Computed values

## Sr3Li2Mg2P4 (P-3m1)
DFT-r2SCAN results
electron band mass: 0.43 m_e

## nitrogen (Cmcm, No. 63), +1.5% uniaxial deformation along [010]
HSE06+D3 results
calculated E_gap: 9.59 eV
measured: N2 (Pa-3): optical gap = 8.5 eV (film, 6 K, VUV absorption)

## ordered In0.8Al0.2As0.4Sb0.6 (Cm, No. 8)
DFT (LDA) results
average volume per atom: 30.0 Å³ per atom

## VLiTe2 (P6_3/mmc, No. 194), biaxial ε_∥ = +1%, (0001) plane
PET-OMAD-S (machine-learned potential) results
remark: without LO-TO splitting
highest optical phonon frequency at Γ: 306 1/cm